According to PET-OMat-S (machine-learned potential), orthorhombic Al6WNb [Cmmm] has a B_0 of 132 GPa.

At the r2SCAN level, LaS [P63/mmc] shows a ρ(300 K) of 40.2 micro-ohm cm. In experiments on LaS (Fm-3m), the resistivity is 25 μΩ cm (295 K).

At the PBEsol level, tetragonal SnCd2SSe2 [I4mm] shows a B_0 of 65 GPa.

According to HSE06@PBE, cristobalite-type BPO4 has a computed minimum direct energy gap of 9.627 eV.

At the PBE level, hexagonal NbHfN2 [P-6m2] shows a mean density of states in a window of roughly ±0.2 eV centred on E_F of 0.338 states/eV per atom and a mean Fermi velocity ⟨v_F⟩ of 4.668 10⁵ m/s.

At the PBEsol level, cubic CaSr3 [Pm-3m] shows a G_Hill of 6.68 GPa, a Hill-averaged Young's modulus of 17.21 GPa, an ω_max(Γ) of the simulation cell of 126.2 cm^-1, a mixing energy relative to Ca and Sr in the Fm-3m structure of 11.70 meV/atom and a Hill-averaged Poisson ratio of 0.287.

According to PBEsol, cubic ZnSe has a cell volume per atom of 22.4 Å³/atom. When it is measured, the volume is 22.76 Å³/atom (diffraction).

According to GW (G0W0@PBE), cubic BN [F-43m] (-0.5% equibiaxial strain in (001)) has a computed bandgap of 6.02 eV. As measured, unstrained BN (cubic, F-43m) has a band gap of 6.2 eV (indirect).

According to PBE, rock-salt PbSe (ε_[001] = +3.6%, uniaxial) has an electron effective mass m* of 0.13 m_e. In experiments on unstrained PbSe (Fm-3m), the electron mass is 0.3 m_e (density-of-states).

According to optB88-vdW, rhombohedral VMoC2 [R3m] (remark: doubtful: it includes the strain energy of another functional's geometry) has an E_f of 0.17 eV per atom.

According to PBEsol, zinc-blende BP [F-43m] (-1.2% biaxial strain in the (001) plane) has an average κ_L at 300 K of 570.7 W/(m K), a lattice contribution to the thermal conductivity normal to the c axis at 300 K of 570.4 W/(m K), a lattice contribution to the c-axis thermal conductivity at 300 K of 571.5 W/(m K) and a κ_l,avg (300 K, no isotope scattering) of 645.1 W/(m K). In experiments on unstrained BP (F-43m), the thermal conductivity is 490 W/(m K) (295 K, time-domain thermoreflectance), the thermal conductivity is 350 W/(m K) (300 K) and the thermal conductivity is 540 W/(m K).

According to PBE, AlB3P4 [P-43m] has a computed bandgap of 1.03 eV.

According to GFN1-xTB (tight binding), beta-GaN has a cell volume per atom of 12.9 Å³/atom. As measured, GaN (P63mc) has a volume of 11.52 Å³/atom (diffraction).

According to rev-vdW-DF2, TiTa2C3 [P-3m1] (on the lattice of ZrTa2C3) has a mean density of states in a window of roughly ±0.2 eV centred on E_F of 0.333 states/eV per atom.

According to mBJ, rutile SnO2 has a hole conductivity effective mass (directional harmonic mean) of 1.915 m_e.

According to HSE06@PBE, B3N2P [I-4m2] has a computed minimum direct energy gap of 2.546 eV.

At the PET-MAD-S 1.6+D3(BJ) (machine-learned potential) level, zinc-blende CdTe [F-43m] (under an applied pressure of 2 GPa) shows a cell volume per atom of 33.0 Å³/atom. When CdTe (F-43m) at ambient pressure is measured, the volume is 34.01 Å³/atom (diffraction).

According to PBEsol, tetragonal MoWSi4 [P4/mmm] has a mean density of states in a window of roughly ±0.2 eV centred on E_F of 0.086 states/eV per atom, a G_Hill of 193.4 GPa, a Hill-averaged Young's modulus of 451.7 GPa, an elastic constant C11 of 425.9 GPa, an elastic constant C12 of 127.7 GPa and an elastic constant C13 of 98.32 GPa.

According to PBEsol, hexagonal AuScGe [P63mc] (under an applied pressure of 2.5 GPa) has a direction-averaged Drude plasma frequency of 1.589 eV, a Drude plasma frequency for light polarized in the basal plane of 1.752 eV, a Drude plasma frequency for light polarized along c of 1.198 eV, an orientationally averaged ρλ figure of merit of 69.69 10⁻¹⁶ Ω m², an ab-plane ρ × λ of 70.76 10⁻¹⁶ Ω m² and a bulk resistivity × MFP, c direction of 67.64 10⁻¹⁶ Ω m².

According to PBEsol, trigonal GaScYN3 [P3m1] has a lowest zone-centre optic mode frequency (negative when imaginary) of 94.18 cm^-1, a mean clamped-ion dielectric constant of 9.777 and a directionally averaged long-wavelength refractive index of 3.127.

At the PBE0@PBE level, tetragonal B2NP [P-4m2] (-1.5% equibiaxial strain in (001)) shows a computed minimum direct energy gap of 2.765 eV.

According to LAK, hexagonal La2O3 (ε_[0001] = -1.2%, uniaxial) (remark: doubtful) has a hole conductivity effective mass (directional harmonic mean) of 2.021 m_e.

According to PET-OMAD-S (machine-learned potential), NbRu2Al [Fm-3m] has a B_0 of 230 GPa.

According to PBEsol, antifluorite Li2S has an electron effective mass m* of 0.39 m_e.